Formula, Space group, Case, Functional, Remark, Magnetic moment [μB per atom], expt.
rhombohedral vanadium lead oxide VPbO2, R-3m, uniaxial [1-100] strain of +1%, LDA, -, 0.43, -
MnNiIrSn, Pmmm, -, MS-B86bl, -, 1.09, -
inverse Heusler Mn2FeGa, F-43m, under biaxial strain of -3% in the (001) plane, r²SCAN, doubtful, 2.05, "unstrained Mn2FeGa (tetragonal Heusler (D0_22-type), I4/mmm): saturation moment per atom 0.1775 μB (5 K, magnetometry)"
orthorhombic Ti3Zn2Cd intermetallic, Cmmm, -, HSE06, -, 0.53, -
cubic MoNi2 intermetallic, Fd-3m, same cell size and shape as NbNi2, r2SCAN+rVV10, -, 0.57, -
CaMn2Si2N, I4/mmm, -, r2SCAN+SOC, not the ground state, 0.78, -
orthorhombic NiIrCo2 intermetallic, F222, -, HSE06, -, 1.47, -
Ba2IrZnO6, Fm-3m, -2% biaxial strain in the (001) plane, r²SCAN, not the ground state, 0.30, -
tetragonal MnFeAl2 intermetallic, P4/mmm, under biaxial strain of -1% in the (100) plane, LDA, -, 0.58, "unstrained MnFeAl2 (alloy, Pm-3m): saturation moment per atom 0.4725 μB (5 K, vibrating sample magnetometry)"
CoAu2AgIn, P3m1, -, LDA, -, 0.27, -
θ-MnN, I4/mmm, "+3% strain along the [110] axis, no transverse cell relaxation", AM05, -, 0.00, -
cubic CrPdFe4 intermetallic, F-43m, -, HSE06, -, 2.72, -